{"compound": "tetragonal AgIn2PSe2", "space_group": "I-4m2, #119", "system": "biaxial ε_∥ = -1%, (001) plane", "method": "DFT (PBEsol)", "volume [Å³/atom]": 26.5}
{"compound": "monoclinic MoF3", "space_group": "C2/m, #12", "method": "r2SCAN+rVV10", "density [g/cm³]": 5.539, "mean distance to the nearest neighbour [Å]": 2.035, "lattice constant a [Å]": 4.565, "lattice constant b [Å]": 7.903, "lattice constant c [Å]": 5.311, "β of the conventional cell [°]": 106.8, "measured": "MoF3 (hexagonal, R-3c): density 4.64 g/cm³ (298 K)"}
{"compound": "In5GaAs3PSb2", "space_group": "P1", "system": "+2.4% biaxial strain in the (010) plane", "method": "r2SCAN meta-GGA", "energy relative to the unstrained cell [meV/atom]": 7.423, "mean in-plane stress, positive in tension [GPa]": 1.701}
{"compound": "orthorhombic InGaAl2Sb4", "space_group": "Amm2, #38", "method": "r2SCAN meta-GGA", "formation energy [eV/atom]": -0.24}
{"compound": "monoclinic InSb3Se3Te3", "space_group": "Pm, #6", "method": "r2SCAN+rVV10", "formation energy [eV/atom]": -0.27}
{"compound": "monoclinic ZrVS4", "space_group": "Cm, #8", "method": "DFT-LDA", "volume [Å³/atom]": 18.0}
{"compound": "Cu4SnSiS6", "space_group": "Cm", "method": "GW (G₀W₀@r2SCAN)", "computed smallest direct gap [eV]": 0.838, "measured": "Cu2Sn0.5Si0.5S3 (alloy, Cc): band gap 1.4 eV"}
{"compound": "monoclinic MgCdSe2", "space_group": "Cm, #8", "method": "r2SCAN meta-GGA", "transverse speed of sound in a polycrystal [km/s]": 1.900, "elastic Debye temperature [K]": 210.9}
{"compound": "monoclinic Si3O4", "space_group": "P21/c, #14", "method": "r2SCAN+rVV10", "formation energy [eV/atom]": -2.20}
{"compound": "LaPd2Sb", "space_group": "R-3m", "method": "r2SCAN meta-GGA", "density [g/cm³]": 8.771, "mean distance to the nearest neighbour [Å]": 2.819, "lattice constant a [Å]": 4.643, "lattice constant c [Å]": 14.40, "mean distance from the La site to its 14 nearest neighbours [Å]": 3.353}
{"compound": "tetragonal Ti4NbCo", "space_group": "P4/mmm, #123", "method": "HSE06 hybrid DFT", "formation energy [eV/atom]": -0.10}
{"compound": "monoclinic Y4SeS5", "space_group": "Cm, #8", "method": "DFT-LDA", "remark": "doubtful: it includes the strain energy of another functional's geometry", "energy of mixing from Y2Se3 and Y2S3 in the C2/m structure [meV/atom]": -1.735}
{"compound": "monoclinic PbGe2", "space_group": "Cm, #8", "method": "SCAN", "density of states within about 0.4 eV of the Fermi level [states/eV per atom]": 0.124}
{"compound": "SrZrO3", "space_group": "R3c", "method": "DFT-LDA", "volume [Å³/atom]": 13.3, "measured": "SrZrO3 (Pnma): volume 13.79 Å³/atom (diffraction)"}
{"compound": "rock salt MgSe", "system": "uniaxially strained by +1.2% along [001]", "method": "TASK", "computed band gap [eV]": 4.06, "measured": "unstrained MgSe (zinc blende, F-43m): band gap 4.05 eV (300 K)"}
{"compound": "trigonal HfV2SSe5", "space_group": "P3m1, #156", "method": "PBEsol+DMFT", "largest lasting moment of a d shell in the paramagnet [μB]": 0.830, "largest instantaneous moment of a d shell [μB]": 1.966, "mass enhancement of the quasiparticles": 1.779}
{"compound": "orthorhombic CoIrGe2", "space_group": "Pmn21, #31", "system": "uniaxially strained by -2% along [010]", "method": "r2SCAN+SOC", "density of states within about 0.2 eV of the Fermi level [states/eV per atom]": 0.700}
{"compound": "monoclinic ZnWSe4", "space_group": "C2/c, #15", "method": "r2SCAN+rVV10", "density of states within about 0.4 eV of the Fermi level [states/eV per atom]": 0.231, "shear modulus (Hill average) [GPa]": 10.14, "Young's modulus (Hill average) [GPa]": 27.45, "Poisson's ratio (Hill average)": 0.354}
{"compound": "tetragonal Ni2CuAuSn8", "space_group": "I4/mmm, #139", "method": "HISS", "density of states within about 0.4 eV of the Fermi level [states/eV per atom]": 0.317, "energy of mixing from NiCuSn4 and NiAuSn4 in the P4/mmm structure [meV/atom]": 2.390}
{"compound": "rhombohedral Ga4PSb3", "space_group": "R3m, #160", "method": "DFT (PBEsol)", "density of states within about 0.2 eV of the Fermi level [states/eV per atom]": 0.045}
{"compound": "orthorhombic Al6As5Sb", "space_group": "Pmm2, #25", "method": "PET-OMat-S+D3(BJ) (machine-learned potential)", "volume [Å³/atom]": 23.8}
{"compound": "rhombohedral GeSb2Se4", "space_group": "R-3m, #166", "method": "HSE06 hybrid DFT", "computed band gap [eV]": 0.42}
{"compound": "rhombohedral Sc2YGaN4", "space_group": "R3m, #160", "method": "DFT-LDA", "remark": "doubtful: it includes the strain energy of another functional's geometry", "formation energy [eV/atom]": -1.70}
{"compound": "beta-SrBr2", "space_group": "Fm-3m, #225", "method": "DFT (PBEsol)", "highest zone-centre vibration of the computed cell [cm⁻¹]": 137.3}
{"compound": "A15 Nb3Sn", "space_group": "Pm-3n, #223", "method": "HSE06 hybrid DFT", "density of states within about 0.2 eV of the Fermi level [states/eV per atom]": 1.181}
{"compound": "rhombohedral Sc2ZrN2", "space_group": "R-3m, #166", "method": "PET-MAD-S 1.6 (machine-learned potential)", "shear modulus (Hill average) [GPa]": 68.87, "Young's modulus (Hill average) [GPa]": 173.6, "elastic constant C11 [GPa]": 283.1, "elastic constant C12 [GPa]": 67.59, "elastic constant C13 [GPa]": 41.72, "elastic constant C33 [GPa]": 228.2}
{"compound": "rhombohedral LiAlSn2O6", "space_group": "R3, #146", "method": "DFT (PBEsol)", "mean electron effective mass [m_e]": 0.32}
{"compound": "monoclinic Ti2MoZr6N3", "space_group": "C2/m, #12", "system": "-3% axial strain along [010] at fixed cross-section", "method": "PET-MAD-S 1.6 (machine-learned potential)", "remark": "without LO-TO splitting", "highest zone-center phonon frequency [cm-1]": 691}
{"compound": "tetradymite (Bi2Te2S)", "space_group": "R-3m, #166", "method": "vdW-DF2", "formation energy [eV/atom]": -0.32}
{"compound": "orthorhombic Nb2Pd2LiAg", "space_group": "Amm2, #38", "method": "LDA (VWN)", "density of states within about 0.2 eV of the Fermi level [states/eV per atom]": 0.776}
{"compound": "tetragonal Au3Al2", "space_group": "I4/mmm, #139", "method": "r2SCAN meta-GGA", "volume [Å³/atom]": 16.5}
{"compound": "MgSiO3", "space_group": "R3c", "method": "r2SCAN meta-GGA", "hole mass (harmonic mean over directions) [m_e]": 1.808}